Simulation summary

Compound & Space group & Case & Functional & Remark & Result & experiment \\
\hline
NdNi₉Si₂ & I4₁/amd & - & DFT (PBE) & - & volume per atom 12.4 A^3/atom & - \\
SiSn & F4̄3m & uniaxial strain ∥ [111]: +1% & rSCAN & - & m_e* 0.14 m₀ & - \\
TiMoN2 & P-6m2 & - & DFT (PBE) & - & E_f -0.94 eV per atom & - \\
AlIn₂N₅Sc₂ & R3m & - & revPBE & - & directionally averaged hole effective mass (harmonic mean) 0.580 m₀ & - \\
CNTi₂ & R3̄m & (0001) biaxial strain, ε = +2.25% & PET-OMat-S (machine-learned potential) & - & volume per atom 10.2 A^3/atom & - \\
β-iron monoboride & - & - & DFT (PBEsol) & - & DOS within ~0.2 eV of E_F 0.791 states/eV per atom; degree of spin polarisation around E_F -70.67 %; largest on-site spin moment 1.259 μB & ordered moment = 1.1 μB (for Fe, 4 K, magnetisation) \\
MoS₃SeSn & P3m1 & - & r2SCAN+rVV10 & doubtful & DOS within ~0.2 eV of E_F 0.202 states/eV per atom & - \\
Ga₄In₄SSe₆Te & Amm2 & - & DFT (PBE) & - & E_f -0.47 eV per atom & - \\
L1₀-ordered AgAu & - & uniaxial strain ∥ [100]: +1.5% & DFT (PBE) & - & lowest q = 0 optical phonon frequency ν_opt (minus sign if imaginary) 90.73 cm^-1 & - \\
Ga₂O₅Sn₂ & P3̄m1 & - & rev-vdW-DF2 & doubtful & DOS within ~0.2 eV of E_F 0.144 states/eV per atom & - \\
CoNiSn₂ & Pnnm & - & PET-OMat-S (machine-learned potential) & - & lowest q = 0 optical phonon frequency ν_opt (minus sign if imaginary) 61.00 cm^-1 & - \\
Zn4CoGaO7 & P63/mmc & - & r2SCAN meta-GGA & - & largest on-site spin moment 3.040 μB & - \\
MoS₂Se₂W & P3m1 & (0001) in-plane biaxial strain of +4.5%, no out-of-plane cell relaxation & PBE+D3(BJ) & - & average nearest-neighbor distance 2.483 angstrom; shortest Se–X distance (X in the first shell) 2.557 angstrom; distance from Se to its farthest first-shell neighbor 2.562 angstrom & - \\
Mn₂SbTe₅V & - & free-standing 2D crystal, under an in-plane biaxial strain of +2% & DFT (PBE) & - & DOS within ~0.2 eV of E_F 0.521 states/eV per atom; degree of spin polarisation around E_F 53.20 %; largest on-site spin moment 4.119 μB & - \\
ReS₄Sn & P6̄m2 & - & rev-vdW-DF2 & - & volume per atom 20.1 A^3/atom & - \\
MgO₂Zn & P3m1 & (0001) biaxial strain, ε = -2% & rigid-ion Morse (force field) & - & ΔE vs. the undeformed cell 5.084 meV/atom; mean in-plane stress (negative in compression) -3.579 GPa & - \\
B₄InN₄P & R3m & - & DFT-LDA & - & DOS within ~0.2 eV of E_F 0.181 states/eV per atom & - \\
HfSe₄Zr & I4̄m2 & P = 3 GPa & DFT (PBEsol) & without LO-TO splitting & highest optical phonon frequency at Γ 223 cm^-1 & - \\
brucite-type CoH₂O₂ & - & (0001) biaxial strain, ε = +1.6% & r2SCAN+rVV10 & - & net magnetic moment μ 0.60 Bohr magnetons per atom & - \\
PdPtCo2O4 & C2/m & - & PET-OMat-S (machine-learned potential) & - & volume per atom 10.5 A^3/atom & - \\
AsGa₅InSb₅ & Cm & - & DFT (PBE) & - & volume per atom 30.0 A^3/atom & - \\
ORu₃ & P3̄1c & - & PET-OMAD-S (machine-learned potential) & - & volume per atom 12.1 A^3/atom & - \\
Al₂LuO₆Y & Pm & - & DFT (PBE) & - & ρ_calc 5.857 g cm⁻³; average nearest-neighbor distance 1.938 angstrom; cell length a 5.903 angstrom; lattice parameter b 3.403 angstrom; lattice parameter c 6.165 angstrom; cell angle beta (conventional cell) 108.6 ° & - \\
Zn2SSe & P-4m2 & - & Stillinger-Weber (force field) & - & volume per atom 21.5 A^3/atom & - \\
MnNNb & I4̄m2 & - & DFT (PBE) & - & ρ_calc 7.237 g cm⁻³; average nearest-neighbor distance 2.032 angstrom; cell length a 4.230 angstrom; lattice parameter c 8.300 angstrom; average distance from the Nb site to its 3 nearest neighbors 2.079 angstrom & - \\
PbSi7 & I-42m & - & DFT (PBE) & - & shear modulus (VRH average) 50.67 GPa; Young's modulus (Voigt–Reuss–Hill average) 124.0 GPa; C11 125.7 GPa; C12 49.24 GPa; C13 49.73 GPa; C33 125.7 GPa & - \\
Ir₃LaSi₂ & P6/mmm & - & vdW-DF & - & E_f -0.86 eV per atom & - \\
titanium dioxide-II & - & - & GFN1-xTB (tight binding) & - & directionally averaged hole effective mass (harmonic mean) 1.051 m₀ & TiO2 (anatase, I41/amd): hole mass = 0.8 m_e (298 K) \\
MoO₆W₂ & P3m1 & - & GW (G₀W₀@PBEsol) & - & calculated lowest direct bandgap 2.049 eV & - \\
AsBi₃Nb₂Ta₂ & C2 & (001) biaxial strain, ε = -2% & DFT-LDA & - & distance from Bi to its farthest first-shell neighbor 2.885 angstrom; (001) out-of-plane strain 0.880 % & - \\
NiSi₄Ti & R3̄m & - & DFT (PBEsol) & - & E_f -0.43 eV per atom & - \\
CoNi & Pm3̄m & - & revTPSS & doubtful: it includes the strain energy of another functional's geometry & E_f 0.16 eV per atom & - \\